First-principles data

compound	space group	functional	remark	mean atomic volume [Å³ per atom]	experimental value
Sr2TiRuO6	P4/mmm, #123	HSE12s	doubtful: a missing or small moment may come from starting with too little spin, or none	12	-
SnGeC5Si	I-4, #82	r²SCAN	-	11	-
FePd4Pt4	C2/m, #12	GGA-PBEsol	-	14	-
Rh2In2Sn	P4/mbm, #127	r²SCAN	-	19	-
Sr2Ni5PdSn	Cm, #8	GGA-PBEsol	-	17	-
MgZnS2	Cm, #8	r²SCAN	-	21	-
TaTiV3W	R3m, #160	HSE	-	15	-
Sr2NiCu	P6_3/mmc, #194	r²SCAN	-	30	-
Zr4Fe2As3	Amm2, #38	GGA-PBEsol	-	16	-
ilmenite-type ZnSnO3	R-3, #148	GGA-PBEsol	-	11	-
WPt2Al4	C2/m, #12	OFR2	-	16	-
CoPd2Ni5	Immm, #71	EAM (force field)	-	12	-
hcp Ru	P63/mmc	vdW-DF3-opt1	-	13	volume 13.57 Å³/atom (diffraction)
SrCa3Ag8Al8	I4mm, #107	r²SCAN	-	21	-
MgSc2Hf	R-3m, #166	r²SCAN	-	24	-
La4HfZrRu2As4O4	I-42m, #121	GGA-PBEsol	-	19	-
cubic pyrochlore Pb2Ta2O7	-	HSE	-	14	-
Ga6P2As3Sb	Cm, #8	r²SCAN	-	23	-
BaCuGa2	Cmcm, #63	MACE-MPA-0 (machine-learned potential)	-	23	-
D022 VPd3	I4/mmm	PET-OMat-S (machine-learned potential)	not the ground state	15	volume 14.34 Å³/atom (diffraction)
ScIrO4	P2_1/c, #14	r²SCAN	-	11	-
Ta5NbW6	Immm, #71	r²SCAN	-	17	-
Mn3Fe2Co	Cmm2, #35	GGA-PBEsol	-	11	-
MoCoSi	Pnma, #62	HSE	-	12	-
TaRh3	P6_3/mmc, #194	r²SCAN	-	14	TaRh3 (Pm-3m): volume 14.38 Å³/atom (diffraction)
YAgSTe	P2_1, #4	r²SCAN	-	26	-
Ag6BiPSe8	F-43m	N12	-	27	-
Nb5Bi	Cmmm, #65	PET-MAD-S 1.6 (machine-learned potential)	-	19	-
Hf2NbMn3	P4/mmm, #123	PET-OMat-S (machine-learned potential)	-	15	-
Rb4Cu3AuO8	Cm, #8	HSE	-	20	-
Ti2CO	P4/mmm	MACE-MPA-0 (machine-learned potential)	-	10	-
Ba4SnPbBi5	Pm	PET-OMat-S (machine-learned potential)	-	40	-